* γ''-NbNi3: DFT-LDA DOS near E_F (about ±0.2 eV) 0.404 states/eV per atom, mean Fermi velocity ⟨v_F⟩ 4.146 10⁵ m/s
* HfO3Zn (R3c, no. 161), (11-20) biaxial strain, ε_∥ = +2%, ε_⊥ = 0: DFT (PBE) (remark: doubtful: a control may not isolate what it is meant to, or may not be quite as described) directionally averaged hole effective mass (harmonic mean) 1.524 m_e, ΔE vs. the undeformed cell 7.676 meV/atom, average in-plane stress (σ_xx + σ_yy)/2 (tensile > 0) 4.860 GPa
* C5Ge3Si4Sn4 (P3m1, no. 156), P = 3 GPa: rev-vdW-DF2 V/N 16.7 Å³ per atom
* GeSc2SeTe3, two-dimensional (2D) nanosheet, ε_biax = +0.5% in plane: rev-vdW-DF2 (remark: doubtful) electron affinity (EA) 4.86 eV
* GeO8Si3 (Pmmm, no. 47), uniaxially strained by +0.5% along [100]: DFT-LDA m_e* 0.50 m_e
* AgIn (C2/m), +3% biaxial strain in the (001) plane: DFT (PBEsol) lowest zone-center optical phonon frequency (negative if imaginary) 70.21 cm⁻¹
* α-GeSe (Pnma): DFT-LDA V/N 21.2 Å³ per atom [experiment: volume = 22.91 Å³/atom (diffraction)]
* Ba2ZrSnO6 (Fm-3m): DFT (PBEsol) (remark: without LO-TO splitting) highest Γ-point phonon frequency 772 cm⁻¹
* Al5Co2IrMnPt (Pm, no. 6): DFT (PBEsol) volumetric mass density 9.276 g/cc, average nearest-neighbour interatomic distance 2.487 Å, lattice parameter along the a axis 6.512 Å, unit cell dimension b 2.927 Å, c lattice constant 6.528 Å, angle β between the conventional lattice vectors a and c 90.02 degrees
* rock-salt CTi (Fm-3m, no. 225): GFN1-xTB (tight binding) G_VRH 140.4 GPa, Young's modulus E in the Hill approximation 359.6 GPa, elastic stiffness constant C11 463.5 GPa, elastic stiffness constant C12 177.4 GPa, elastic stiffness constant C44 138.7 GPa, Poisson's ratio (Voigt–Reuss–Hill average) 0.280 [experiment: shear modulus = 182 GPa (cubic, 293 K, polycrystal average from single-crystal data), Young's modulus = 430 GPa (rocksalt), C11 = 500 GPa, C12 = 113 GPa (cubic, single crystal, 298 K), C44 = 178.8 GPa, Poisson's ratio = 0.19 (ceramic, 298 K, hot-pressed, pulse echo overlap)]
* C2CoFeLu2 (Pmmm, no. 47), biaxial ε_∥ = -1.2%, (100) plane: DFT (PBEsol) spin polarization ratio near the Fermi energy -16.68 %, maximum atom-resolved spin moment 0.973 μB, ΔE vs. the undeformed cell 4.718 meV/atom, average in-plane stress (σ_xx + σ_yy)/2 (tensile > 0) -4.608 GPa
* β-SSn, uniaxially strained by +0.8% along [001]: rev-vdW-DF2 (remark: without LO-TO splitting) highest Γ-point phonon frequency 234 cm⁻¹
* O3PbSn (Amm2, no. 38): DFT (PBE) V/N 14.3 Å³ per atom [experiment: O3PbSn (Fd-3m): volume = 15.39 Å³/atom (diffraction)]
* Br6K2Se (Fm-3m, no. 225), uniaxially strained by +1% along [110]: DFT (PBE) ΔE vs. the undeformed cell 0.119 meV/atom, σ (uniaxial, tension positive) 0.132 GPa
* IrRu (P-6m2, no. 187), biaxial ε_∥ = +1%, (10-10) plane: DFT (PBEsol) V/N 13.9 Å³ per atom
* N2TaV (P-6, no. 174): LAK (remark: doubtful: it includes the strain energy of another functional's geometry) E_f -1.14 eV/atom
* Al2SeTe, two-dimensional (2D) nanosheet: DFT (r2SCAN) average in-plane Young's modulus of the sheet 68.17 N/m
* CGeHfSn (R3m, no. 160): DFT (PBEsol) DOS near E_F (about ±0.2 eV) 0.386 states/eV per atom, mean Fermi velocity ⟨v_F⟩ 7.169 10⁵ m/s
* ScB3N4 (Cm): DFT (PBE) V/N 8.7 Å³ per atom
* C2MoSi (P63mc, no. 186): PET-OMat-S (machine-learned potential) G_VRH 70.35 GPa, Young's modulus E in the Hill approximation 189.1 GPa, elastic stiffness constant C11 283.2 GPa, elastic stiffness constant C12 156.2 GPa, elastic stiffness constant C13 137.4 GPa, elastic stiffness constant C33 408.2 GPa
* YBCO (YBa2Cu3O7): MACE-MPA-0 (machine-learned potential) V/N 13.8 Å³ per atom [experiment: volume = 13.28 Å³/atom (diffraction)]
* ZrSnS4 (P-3m1): r²SCAN+rVV10 V/N 22.9 Å³ per atom
* InN2Sc (P3m1, no. 156): PET-OMAD-S (machine-learned potential) elastic stiffness constant C44 43.89 GPa
* PtS6TiZr, two-dimensional (2D) nanosheet: hybrid DFT (HSE06) electron affinity (EA) 4.95 eV
* GeSiTiZr (Pm, no. 6): DFT (PBE) theoretical band-gap energy 0.00 eV
* MoTe4W (P-6m2, no. 187): rev-vdW-DF2 theoretical E_g^dir 0.896 eV
* LaO3Sc (P21/m, no. 11): MACE-MPA-0 (machine-learned potential) E_f -3.64 eV/atom
* MoRu (P-6m2, no. 187), biaxial ε_∥ = -0.8%, (0001) plane: DFT-LDA lowest zone-center optical phonon frequency (negative if imaginary) 146.4 cm⁻¹
* Ca4Mg7Zn (Amm2, no. 38), biaxial ε_∥ = -1%, (001) plane: MACE-MPA-0 (machine-learned potential) ΔE vs. the undeformed cell 1.086 meV/atom, average in-plane stress (σ_xx + σ_yy)/2 (tensile > 0) -0.647 GPa
* Ba2HfO6Pb (P4/mmm, no. 123), biaxial ε_∥ = +1.5%, (001) plane: DFT (PBEsol) V/N 15.2 Å³ per atom
* hcp Cu (P63/mmc, no. 194), biaxial ε_∥ = +0.8%, (0001) plane: LDA (VWN) DOS near E_F (about ±0.2 eV) 0.321 states/eV per atom, mean Fermi velocity ⟨v_F⟩ 10.01 10⁵ m/s
* lonsdaleite Si: DFT (PBEsol) theoretical E_g^dir 0.904 eV [experiment: Si (phase not stated): smallest direct gap = 3.4 eV (4.2 K, at Γ point)]